{"formula": "monoclinic KMnF4·H2O", "sg": "C2/c", "case": "(10-1) face, H termination above HO, from the bulk band edges", "xc": "r2SCAN+U", "ionization energy [eV]": 6.5}
{"formula": "hexagonal ZnWN2", "sg": "P6_3/mmc", "case": "W(Zn)", "xc": "r2SCAN with HSE06 band edges", "remark": "further charges may be stable", "unpaired electrons (charge +2)": 2, "unpaired electrons (charge +1)": 3, "unpaired electrons (charge -1)": 1}
{"formula": "NixFe1−xWO4 (x = 0.25)", "sg": "P2/c", "case": "substitutionally disordered alloy", "xc": "HSE", "calculated band gap [eV]": 2.3}
{"formula": "Ho2Si4CN6", "sg": "P21/c", "case": "N vacancy, site 4e at 0.26 0.53 0.78", "xc": "r2SCAN with HSE06 band edges", "remark": "further charges may be stable", "zero phonon line (electron capture at charge +3) [eV]": 3.23, "relaxation energy (electron capture at charge +3) [eV]": 1.27, "mean phonon energy (electron capture at charge +3) [meV]": 55, "classical barrier to nonradiative capture (electron capture at charge +3) [eV]": 0.76, "emission peak if radiative (electron capture at charge +3) [eV]": 1.96, "emission width at 300 K (electron capture at charge +3) [eV]": 0.70}
{"formula": "monoclinic C10H10Cl4MnN2", "sg": "C2/c", "case": "(110) face, HCl termination above Mn, from the bulk band edges", "xc": "r2SCAN+rVV10", "electron affinity [eV]": 5.3}
{"formula": "monoclinic Sc3Bi2Te", "sg": "C2/m", "case": "(10-1) face, Sc3Bi2Te termination above Sc3Bi2Te", "xc": "r2SCAN+rVV10", "tensile surface stress averaged over directions [N/m]": 1.5}
{"formula": "orthorhombic TiW3", "sg": "Immm", "case": "(001) face, W termination above W", "xc": "r²SCAN", "work function [eV]": 5.0}
{"formula": "triclinic BaMnP2O7", "sg": "P-1", "case": "(001) face, BaO termination above PO2, from the bulk band edges", "xc": "HSE", "ionization energy [eV]": 6.1}
{"formula": "tetragonal Ca(PF6)2", "sg": "P-4m2", "xc": "r2SCAN+rVV10", "layer thickness between outermost nuclei [Å]": 6.81, "layer strain when freed [%]": 0.0, "layer spacing in the crystal [Å]": 7.27, "shortest contact between layers [Å]": 2.92}
{"formula": "monoclinic Ga2O3", "case": "V(Ga), Wyckoff 4i, x = 0.09, y = 0, z = 0.29, growth conditions giving the defect its lowest formation energy", "xc": "r2SCAN with HSE06 band edges", "remark": "further charges may be stable", "formation energy with Fermi level at valence band top (charge -3) [eV]": 11.63}
{"formula": "triclinic AuP10", "sg": "P-1", "case": "(-111) face, Au2P termination above 2 P, from the bulk band edges", "xc": "r2SCAN+rVV10", "ionization energy [eV]": 4.9}
{"formula": "Zr3O3N2", "sg": "Cm", "case": "S on N's site, site 2a at 0.09 0 0.18", "xc": "DD-RSH-CAM", "remark": "further charges may be stable", "transition level above valence band (+1/0) [eV]": 4.34, "transition level below conduction band (+1/0) [eV]": 0.25}
{"formula": "orthorhombic BaSr3O4", "sg": "Cmmm", "case": "Cl(O), Wyckoff 4i, x = 0, y = 0.26, z = 0, growth conditions giving the defect its lowest formation energy", "xc": "r2SCAN with HSE06 band edges", "formation energy with Fermi level at valence band top (charge +1) [eV]": -1.99, "formation energy with Fermi level at valence band top (charge 0) [eV]": 2.17}
{"formula": "Cs3Nb2Cl9", "sg": "P63/mmc", "case": "(10-10) surface, ending in half a plane of CsCl over 2 Cl, CsNb, Cl, 2 Cl, Cl, CsNb, 2 Cl and CsCl", "xc": "r2SCAN+rVV10", "tensile surface stress averaged over directions [N/m]": 0.0}
{"formula": "monoclinic MnGe2F6", "sg": "P2_1/c", "case": "(10-1) face, F termination above F and F", "xc": "r2SCAN+U", "surface energy [J/m²]": 0.3}
{"formula": "orthorhombic V3GaN", "sg": "Cmcm", "case": "(130) face, Ga termination above 3 V", "xc": "r²SCAN", "outer atoms move out from slab middle (Ga) [Å]": 0.15}
{"formula": "hexagonal Zr5Pt3", "sg": "P6_3/mcm", "case": "(10-11) face, half a layer of ZrPt termination above Zr", "xc": "r²SCAN", "outer atoms move out from slab middle (Pt) [Å]": -0.30, "outer atoms move out from slab middle (Zr) [Å]": -0.40}
{"formula": "BaSr2F6", "sg": "I4/mmm", "case": "F vacancy, site 4d at 0 0.5 0.25", "xc": "r2SCAN with HSE06 band edges", "remark": "further charges may be stable", "transition level above valence band (+1/0) [eV]": 7.04, "transition level below conduction band (+1/0) [eV]": 1.62, "transition level above valence band (0/-1) [eV]": 8.38, "transition level below conduction band (0/-1) [eV]": 0.28}
{"formula": "BaCaMgF6", "sg": "P-31c", "case": "(10-11) surface, ending in F over F and Ca, from the bulk band edges", "xc": "r²SCAN", "electron affinity [eV]": 0.7}
{"formula": "VOF3", "sg": "P21/c", "xc": "r2SCAN+rVV10", "volume [Å³ per atom]": 12, "experiment": "volume 13.02 Å³/atom (183 K, diffraction)"}
{"formula": "CuB2S4O16", "sg": "P-1", "case": "neutral O vacancy, site 2i at 0.3 0.49 0.79, O-rich", "xc": "r²SCAN", "formation energy [eV]": 2.1}
{"formula": "Ba2ZnWO6", "sg": "Fm-3m", "case": "(100) surface, ending in O over 2 Ba, from the bulk band edges", "xc": "HSE", "ionization energy [eV]": 4.8}
{"formula": "tetragonal AgIn3P2Se2", "sg": "P-4m2", "case": "Se(P), under the most favorable growth conditions for the defect", "xc": "r2SCAN+rVV10 with HSE06 band edges", "formation energy with Fermi level at valence band top (charge +1) [eV]": -0.44, "formation energy with Fermi level at valence band top (charge 0) [eV]": 0.49}
{"formula": "Sr3Cu2O4I2", "sg": "I4/mmm", "xc": "r2SCAN+rVV10", "calculated band gap [eV]": 0.4}
{"formula": "orthorhombic CdSiAsP", "sg": "I2_12_12_1", "case": "As(Si)", "xc": "r2SCAN with HSE06 band edges", "zero phonon line (hole capture at charge 0) [eV]": 1.24, "relaxation energy (hole capture at charge 0) [eV]": 0.20, "mean phonon energy (hole capture at charge 0) [meV]": 32, "lower bound on the Huang Rhys factor (hole capture at charge 0)": 6.2, "classical barrier to nonradiative capture (hole capture at charge 0) [eV]": 1.35, "emission peak if radiative (hole capture at charge 0) [eV]": 1.04}
{"formula": "monoclinic BaIrO3", "sg": "C2/m", "case": "neutral Ba vacancy, site 4i at 0.13 0 0.43, Ba-rich", "xc": "r²SCAN", "unrelaxed formation energy [eV]": 7.20, "change of net moment [μB]": 0.3}
{"formula": "CdInSbTe", "sg": "R3m", "case": "Y on Cd's site, in the growth that favours it most", "xc": "r2SCAN+rVV10 with HSE06 band edges", "formation energy with Fermi level at valence band top (charge +1) [eV]": 0.78, "formation energy with Fermi level at valence band top (charge 0) [eV]": 1.58}
{"formula": "monoclinic Ag3BiTe4", "sg": "C2/m", "case": "(110) face, half a layer of Ag termination above 2 Te", "xc": "r2SCAN+rVV10", "surface energy [J/m²]": 0.4}
{"formula": "orthorhombic HfO2", "sg": "Pca2_1", "case": "Y(Hf)–Sr(Hf)", "xc": "HSE", "remark": "the host may rearrange around Sr_Hf(+1)", "binding energy (positive if they attract) (Sr_Hf(+1) + Y_Hf(-1) → Sr_Hf–Y_Hf(0)) [eV]": 0.37}
{"formula": "cubic YAlF6", "sg": "Fm-3m", "case": "Al(Y)", "xc": "r2SCAN with HSE06 band edges", "remark": "further charges may be stable", "emission width at 300 K (electron capture at charge +1) [eV]": 1.10}
{"formula": "tetragonal TiSnO3", "case": "(100) face, half a layer of SnO termination above TiO2", "xc": "r²SCAN", "tensile surface stress averaged over directions [N/m]": 1.9}
{"formula": "rhombohedral ScInO3", "sg": "R-3", "case": "V(Sc), under the most favorable growth conditions for the defect", "xc": "r2SCAN with HSE06 band edges", "remark": "further charges may be stable", "formation energy with Fermi level at valence band top (charge +3) [eV]": 2.67, "formation energy with Fermi level at valence band top (charge +2) [eV]": 3.31, "formation energy with Fermi level at valence band top (charge +1) [eV]": 4.50, "formation energy with Fermi level at valence band top (charge 0) [eV]": 6.23, "formation energy with Fermi level at valence band top (charge -1) [eV]": 7.63, "formation energy with Fermi level at valence band top (charge -2) [eV]": 9.11}